Computed values

calcium zirconium oxide CaZrO3 [#167] by DFT-HSE06 -> volume 13 Å³/atom [measured: CaZrO3 (Pm-3m): volume = 12.99 Å³/atom (diffraction)]
double perovskite Pb2MgTeO6 [#148] by DFT-r2SCAN -> density 8.64 g/cm³, energy above competing phases 0 meV/atom, cohesive energy 4.28 eV/atom
WO2Cl2 [#42] by DFT-PBEsol -> formation energy -1.7 eV/atom [measured: WO2Cl2 (Immm): formation enthalpy = -780.3 kJ/mol (298.15 K)]
Be4SiN4 [#8] by DFT-r2SCAN -> density 2.96 g/cm³, energy above competing phases 37 meV/atom, cohesive energy 5.60 eV/atom
Mn-Ni-Be compound MnNi2Be [#123] by DFT-r2SCAN -> magnetic moment 0.0 μB/atom
Mg3CdS4 [Pmn21], compare: mixture by DFT-PBE -> volume in PBE 23.79 Å³ per atom, formation energy in PBE -1.243 eV per atom
sodium bismuth technetium oxide NaBiTc2O6 [#146] by r2SCAN+rVV10 -> formation energy -1.7 eV/atom
rubidium thallium chloride RbTlCl4 [#88] by DFT-r2SCAN -> formation energy -1.4 eV/atom
cobalt fluoride Co3F8 [#12], start: HSE06 by spin-polarised G₀W₀@HSE06 (with PBE+U's spin-orbit coupling added) -> band gap by G0W0 from HSE06 with spin-orbit coupling 3.71 eV, splitting of the conduction edge between the spins by G0W0 from HSE06 with spin-orbit coupling 3.46 eV, margin from the conduction edge up to the lowest empty d level by G0W0 from HSE06 with spin-orbit coupling 0.00 eV
sodium titanium oxide Na2Ti3O6 [#12], element: Li by DFT-r2SCAN -> mean binding energy of Li in the voids 1.06 eV per atom, mean voltage on filling with Li 1.06 V, swelling on filling with Li -2.6 %, Li atoms taken up per formula unit 1, energy above rivals once filled with Li 15 meV per atom
rubidium lithium osmium oxide RbLiOs2O6 [#162] by DFT-r2SCAN -> largest atomic moment 1.25 μB, magnetisation 0.00 T, lead of parallel spins over the best other order -391 meV per magnetic atom
barium lanthanum manganese sulfide BaLa2MnS5 [#140] by DFT-r2SCAN -> lead of the lowest order, collinear or not, over parallel spins 25 meV per magnetic atom
CoOF [#62] by r2SCAN+U -> formation energy -1.6 eV/atom
sodium magnesium tin selenide Na2MgSnSe4 [#15] by r2SCAN+rVV10 -> magnetic moment 0.0 μB/atom
cobalt indium selenide Co2InSe4 [#111] by DFT-r2SCAN -> formation energy -0.4 eV/atom
neodymium thorium osmium silicide NdThOs3Si3 [#59] by DFT-r2SCAN -> formation energy -0.6 eV/atom
tetragonal SrWO4 by DFT-r2SCAN -> density 6.33 g/cm³, energy above competing phases -122 meV/atom, cohesive energy 6.41 eV/atom [measured: density = 6.35 g/cm³ (scheelite, calculated from X-ray cell)]
La4BiO4I [C2/m] by r2SCAN+rVV10 -> density 6.96 g/cm³, energy above competing phases -46 meV/atom, cohesive energy 6.35 eV/atom
calcium nickel fluoride Ca2Ni3F12 [#1] by r2SCAN+U -> largest atomic moment 1.75 μB, magnetisation 0.00 T, lead of parallel spins over the best other order -2 meV per magnetic atom
VIrSb [F-43m] by DFT-r2SCAN -> density 10.74 g/cm³, cohesive energy 5.21 eV/atom, states at Fermi level 0.508 per eV per atom
rubidium potassium gold arsenide RbKAuAs [#57] by r2SCAN+rVV10 -> magnetic moment 0.0 μB/atom
potassium tantalum selenide K3TaSe6 [#1], without spin polarization by DFT-r2SCAN -> calculated least direct gap 1.53 eV
Fe2O(PO4)F [#9] by DFT-PBE -> density 2.36 g/cm³, energy above competing phases -12 meV/atom, cohesive energy 5.11 eV/atom
copper iron oxide CuFe3O6 [#8] by DFT-HSE06 -> calculated band gap 1.4 eV
FeGa2O4 [Fd-3m] by r2SCAN+rVV10 -> density 5.90 g/cm³, cohesive energy 5.10 eV/atom
Cu3VTeS3 [#160] by DFT-r2SCAN -> calculated band gap 0.9 eV
cesium mercury bromide CsHg2Br5 [#140] by DFT-HSE06 -> calculated band gap 3.0 eV
nickel manganese selenide NiMnSe2 [#51] by DFT-r2SCAN -> magnetic moment 0.0 μB/atom
lithium zinc aluminum arsenide LiZnAlAs2 [#43] by r2SCANh -> volume 19 Å³/atom
NbTeSeBr2 [C2/m] by r2SCAN+rVV10 -> volume 28 Å³/atom
cesium cadmium niobium sulfide Cs2Cd3Nb2S9 [#1] by DFT-r2SCAN -> calculated band gap 2.4 eV
Cs2SnAs2 [Ibam] by DFT-PBE -> volume 42 Å³/atom [measured: volume = 39.40 Å³/atom (diffraction)]